{"formula": "AuAgCl6", "sg": "R-3", "xc": "WC", "lowest zone-centre optic mode frequency (negative when imaginary) [1/cm]": 46.61}
{"formula": "rhombohedral Te2Ti", "sg": "#160", "xc": "HSE06+D3(BJ)", "remark": "without LO-TO splitting", "ω_max(Γ) [1/cm]": 311}
{"formula": "tetragonal N4Sc2SnZn", "sg": "#82", "xc": "r²SCAN", "cell volume per atom [A^3/atom]": 14}
{"formula": "orthorhombic C2Cr2NTa", "sg": "#38", "xc": "PBEsol+DMFT", "calculated E_gap [eV]": 0.0}
{"formula": "tetragonal Au5MgSr", "sg": "#119", "xc": "OFR2", "remark": "doubtful: it includes the strain energy of another functional's geometry", "formation energy [eV per atom]": -0.5}
{"formula": "hexagonal Al3Cu2Y", "sg": "#191", "xc": "LDA", "average DOS within approximately ±0.2 eV of the Fermi level [states/eV per atom]": 0.251}
{"formula": "trigonal CdMgO3Zn", "sg": "#156", "case": "uniaxially strained by +1.5% along [1-100]", "xc": "r²SCAN", "⟨ε_⊥⟩ [%]": -0.528}
{"formula": "orthorhombic GaInS2Se", "sg": "#36", "xc": "rVV10", "compression modulus [GPa]": 38}
{"formula": "tetragonal CdSe2Sn", "sg": "#123", "xc": "PET-OMAD-S (machine-learned potential)", "cell volume per atom [A^3/atom]": 24}
{"formula": "tetragonal CdSc4Zr", "sg": "#123", "xc": "vdW-DF2", "cell volume per atom [A^3/atom]": 24}
{"formula": "tetragonal Br3ClCsGeRb", "sg": "#107", "xc": "SCAN", "remark": "doubtful: it includes the strain energy of another functional's geometry", "mixing enthalpy with respect to I4mm CsRbGeBr4 and I4mm CsRbGeCl4 [meV per atom]": 15.02}
{"formula": "tetragonal As2NbSi2Zr", "sg": "#99", "xc": "PET-OMat-S (machine-learned potential)", "compression modulus [GPa]": 130}
{"formula": "monoclinic K2SeSnTe3Zn", "sg": "#8", "xc": "HSE", "cell volume per atom [A^3/atom]": 36}
{"formula": "beta-Bi2O3", "xc": "r²SCAN", "lowest zone-centre optic mode frequency (negative when imaginary) [1/cm]": 29.76, "relative permittivity ε_r (electronic contribution, averaged over directions)": 5.717, "zero-frequency electronic refractive index (directional average)": 2.391, "signed birefringence (n_ε − n_ω)": 0.028, "measured": "Bi2O3 (α (bismite), P21/c): refractive index 2.42 (at 589 nm)"}
{"formula": "Hf4CN3", "sg": "Pmmm", "xc": "LDA", "cell volume per atom [A^3/atom]": 11}
{"formula": "Cs2NaAlBr5F", "sg": "I4mm", "xc": "r²SCAN", "crystal density [g/cm3]": 4.067, "average distance from each atom to its closest neighbor [Å]": 2.591, "a-axis lattice constant [Å]": 7.840, "unit-cell parameter c [Å]": 9.754, "mean nearest-neighbour (NN) separation for fluorine [Å]": 1.745, "mean nearest-neighbour (NN) separation for bromine [Å]": 2.552}
{"formula": "beta-SnTe", "case": "uniaxially strained by -2.25% along [001]", "xc": "AM05", "cell volume per atom [A^3/atom]": 31, "measured": "unstrained SnTe (Fm-3m): volume 31.55 Å³/atom (diffraction)"}
{"formula": "rhombohedral Al2BiNaO6", "sg": "#146", "xc": "TM", "remark": "doubtful", "harmonic mean of the directional hole effective masses [m0]": 2.768}
{"formula": "tetragonal CdCs2GeS4", "sg": "#82", "xc": "r²SCAN", "electron effective mass [m0]": 0.48}
{"formula": "W2Mo2Ru3Pt", "sg": "Cmm2", "xc": "GGA-PBEsol", "average DOS within approximately ±0.2 eV of the Fermi level [states/eV per atom]": 0.925, "G_H [GPa]": 142.3, "modulus of elasticity (Hill average) [GPa]": 371.1, "Poisson's ratio ν_H in the Hill approximation": 0.304, "polycrystalline P-wave velocity [km s⁻¹]": 5.787, "polycrystalline shear wave velocity [km s⁻¹]": 3.071}
{"formula": "orthorhombic Al3Cu2NiScY2", "sg": "#38", "xc": "HSE", "cell volume per atom [A^3/atom]": 18}
{"formula": "orthorhombic As3GaIn3Sb", "sg": "#38", "case": "+2.4% (100) biaxial strain", "xc": "r²SCAN", "cell volume per atom [A^3/atom]": 30}
{"formula": "rhombohedral Ag2AuNi", "sg": "#160", "xc": "EAM (force field)", "elastic constant C44 [GPa]": 30.23, "Poisson's ratio ν_H in the Hill approximation": 0.367, "polycrystalline P-wave velocity [km s⁻¹]": 3.684, "polycrystalline shear wave velocity [km s⁻¹]": 1.690, "θ_D from elastic constants [K]": 226.1}
{"formula": "trigonal CaOSZn", "sg": "#156", "xc": "LC-ωPBE", "calculated E_gap [eV]": 9.0, "measured": "CaOSZn (P63mc): band gap 4.27 eV (powder, diffuse reflectance)"}
{"formula": "HfZrS4", "sg": "P2/m", "case": "-3% uniaxial strain along [010]", "xc": "CAM-B3LYP", "calculated E_gap [eV]": 4.1}
{"formula": "monoclinic Al3InP2Sb2", "sg": "#8", "xc": "HSE", "minimum distance from Sb to its nearest neighbors [Å]": 2.606, "d_max from Sb to its first coordination shell [Å]": 2.754}
{"formula": "tetragonal AsIn5P4", "sg": "#82", "xc": "GGA-PBEsol", "compression modulus [GPa]": 65}
{"formula": "rhombohedral GaInO3", "sg": "#161", "case": "-0.75% (0001) biaxial strain", "xc": "SCAN+rVV10", "calculated E_gap [eV]": 2.4, "measured": "unstrained GaInO3 (β-Ga2O3 type, C2/m): band gap 3.3 eV (approximate)"}
{"formula": "tetragonal Mg2SeTe", "sg": "#123", "xc": "GGA-PBEsol", "compression modulus [GPa]": 56}
{"formula": "tetragonal Rh3Ru", "sg": "#123", "xc": "GGA-PBEsol", "remark": "without LO-TO splitting", "ω_max(Γ) [1/cm]": 234}
{"formula": "MoPt2Co", "sg": "P4/mmm", "xc": "RPA@PBEsol", "remark": "doubtful: it includes the strain energy of another functional's geometry", "formation energy [eV per atom]": -0.2}
{"formula": "trigonal Ir2Ni", "sg": "#164", "case": "uniaxially strained by -1% along [11-20]", "xc": "r²SCAN", "remark": "without LO-TO splitting", "ω_max(Γ) [1/cm]": 264}